Simulation summary

[r2SCAN+U] K3FeO3 (space group C2/m): ΔHf = -1.64 eV atom⁻¹
[r²SCAN] LaAuOSe (space group Cmme): ΔHf = -2.17 eV atom⁻¹
[r²SCAN] CoCu2Al7 (space group P4/mnc): ΔHf = -0.26 eV atom⁻¹
[r2SCAN+rVV10] In2Te2Se (space group Cc): ΔHf = -0.49 eV atom⁻¹
[r2SCAN+U] Na4CoO4 (space group P-1): ΔHf = -1.50 eV atom⁻¹
[r²SCAN] Sc2In (space group P63/mmc): ΔHf = -0.48 eV atom⁻¹
[r²SCAN] silver metatitanate (Ag2TiO3) (space group C2/c): ΔHf = -1.73 eV atom⁻¹
[r2SCAN+rVV10] TlTmTe2 (space group R-3m): ΔHf = -1.21 eV atom⁻¹
[r2SCAN+rVV10] SmBr3 (space group Cmcm): ΔHf = -2.17 eV atom⁻¹ [measured: formation enthalpy -2.221 eV/atom (powder, 298.15 K, solution calorimetry in HCl)]
[r2SCAN+U] ZnNi2F6 (space group P42/mnm): ΔHf = -2.41 eV atom⁻¹
[r²SCAN] Cu8O7 (space group I-4m2): ΔHf = -0.63 eV atom⁻¹
[r2SCAN+U+rVV10] Mn2PdO6 (space group C2/m): ΔHf = -1.34 eV atom⁻¹
[r2SCAN+U] CaLaFeTiO6 (space group Pc): ΔHf = -3.14 eV atom⁻¹
[r2SCAN+U] WP2O7 (space group Pa-3): ΔHf = -2.30 eV atom⁻¹
[r2SCAN+rVV10] InSbSe3 (space group Cmc21): ΔHf = -0.47 eV atom⁻¹
[r2SCAN+U] CrVF6 (space group R-3): ΔHf = -3.12 eV atom⁻¹
[r²SCAN] YbZnSn (space group P63mc): ΔHf = -0.61 eV atom⁻¹
[r²SCAN] dysprosium orthoniobate (DyNbO4) (space group C2/c): ΔHf = -3.49 eV atom⁻¹
[r²SCAN] Ba4Ta2O9 (space group P63/m): ΔHf = -3.23 eV atom⁻¹
[r²SCAN] Ti4P3 (space group I-43d): ΔHf = -1.25 eV atom⁻¹
[r²SCAN] Ca2AgO3 (space group C2/m): ΔHf = -2.19 eV atom⁻¹
[r2SCAN+rVV10] SnP2Se6 (space group R3): ΔHf = -0.23 eV atom⁻¹
[r2SCAN+rVV10] Ca3Se2S (space group Immm): ΔHf = -2.38 eV atom⁻¹
[r²SCAN] BaBi6O4(PO4)4 (space group P-1): ΔHf = -2.09 eV atom⁻¹